{"compound": "Ti4HfC4", "space_group": "I4/m", "method": "PET-OMat-S (machine-learned potential)", "lowest ω_opt(Γ) (< 0 if imaginary) [cm-1]": 148.7}
{"compound": "LuSb2O4Cl", "space_group": "P4/mmm", "system": "(100) biaxial strain, ε = +1.6%", "method": "r2SCAN+D3(BJ)", "remark": "without LO-TO splitting", "top zone-centre optical mode [cm-1]": 575}
{"compound": "AuGeBi", "space_group": "P3m1", "method": "r2SCAN-L", "atomic volume [Å^3/atom]": 24.0}
{"compound": "ferroelectric LiNbO3", "space_group": "R3c", "method": "DFT-PBEsol", "lowest ω_opt(Γ) (< 0 if imaginary) [cm-1]": 148.9, "lattice thermal conductivity at 300 K, averaged over x, y and z [W/(m·K)]": 4.153, "κph(300 K) perpendicular to the c axis [W/(m·K)]": 3.720, "phonon thermal conductivity along the c-axis at 300 K [W/(m·K)]": 5.018, "mean κ_lat of the monoisotopic crystal at T = 300 K [W/(m·K)]": 4.159, "experiment": "thermal conductivity 4.6 W/(m K), thermal conductivity 4.5 W/(m K) (single crystal, in the basal plane, 300 K), thermal conductivity 4.4 W/(m K) (single crystal, along c, 300 K)"}
{"compound": "CaMnCl6", "space_group": "C2", "method": "DD-r2SCANH", "maximum atom-resolved spin moment [μ_B]": 3.426}
{"compound": "Tl2SrPb2Se4", "space_group": "C2/m", "method": "DFT-PBEsol", "remark": "doubtful", "orientationally averaged electronic relative permittivity εr,∞": 11.25, "polarization-averaged long-wavelength refractive index": 3.354}
{"compound": "SiC", "space_group": "P3m1", "system": "(11-20) in-plane biaxial strain of +3%, no out-of-plane cell relaxation", "method": "Tersoff (force field)", "lowest ω_opt(Γ) (< 0 if imaginary) [cm-1]": 189.2}
{"compound": "S", "space_group": "Cmme", "system": "at p = 4 GPa", "method": "HSE06+D3", "calculated energy gap [eV]": 1.29, "experiment": "S (Fddd) at ambient pressure: band gap 2.65 eV (direct)"}
{"compound": "K2NaAg3Sb2", "space_group": "R-3m", "method": "r2SCAN-L", "conduction-band effective mass [m0]": 0.35}
{"compound": "Sc3In3Ga2N8", "space_group": "P2/m", "method": "DFT-PBEsol", "calculated energy gap [eV]": 1.32}
{"compound": "Ag2InGaSSe3", "space_group": "P1", "method": "DFT-r2SCAN", "formation energy per atom [eV atom⁻¹]": -0.56}
{"compound": "Zn3PI3", "space_group": "Pm", "system": "uniaxially strained by -2.4% along [100]", "method": "HSE03", "calculated energy gap [eV]": 2.84}
{"compound": "ScSeF", "space_group": "P4/nmm", "method": "DFT (LDA)", "orientationally averaged effective hole mass (harmonic average) [m0]": 0.448}
{"compound": "MgZrRu4", "space_group": "F-43m", "method": "DFT (LDA)", "remark": "without LO-TO splitting", "top zone-centre optical mode [cm-1]": 328}
{"compound": "NbCrN", "space_group": "P4/nmm", "system": "+2% uniaxial strain along [001]", "method": "DFT (LDA)", "atomic volume [Å^3/atom]": 10.8, "experiment": "unstrained NbCrN (P4/nmm): volume 11.36 Å³/atom (diffraction)"}
{"compound": "BaCaMg4Sb2Bi2", "space_group": "Cm", "method": "DFT-HSE06", "calculated energy gap [eV]": 1.28}
{"compound": "LaAlGe", "space_group": "P-6m2", "method": "DFT-r2SCAN", "calculated energy gap [eV]": 0.00, "experiment": "LaAlGe (body-centred tetragonal, LaPtSi type, I41md): band gap 0 eV (metallic, no gap)"}
{"compound": "CrB-type YSi", "space_group": "Cmcm", "method": "WC", "DOS near EF (about ±0.2 eV) [states/eV per atom]": 0.529, "average vF [10⁵ m/s]": 4.343}
{"compound": "KAl2BiO6", "space_group": "R3", "system": "at p = 8 GPa", "method": "DFT-PBEsol", "atomic volume [Å^3/atom]": 10.5}
{"compound": "NiAuSn4", "space_group": "P4/mmm", "method": "HISS", "calculated energy gap [eV]": 0.00}
{"compound": "Ti4MoWAl6", "space_group": "C2/m", "method": "DFT-PBEsol", "K0 [GPa]": 141}
{"compound": "YMgAl", "space_group": "P-62m", "method": "DFT-PBEsol", "DOS near EF (about ±0.2 eV) [states/eV per atom]": 0.610}
{"compound": "ZrAu4", "space_group": "I4/m", "method": "DFT-HSE06", "atomic volume [Å^3/atom]": 18.0}
{"compound": "InAlO3", "space_group": "R3m", "system": "(11-20) biaxial strain, ε = -1.2%", "method": "DFT-r2SCAN", "calculated energy gap [eV]": 2.94}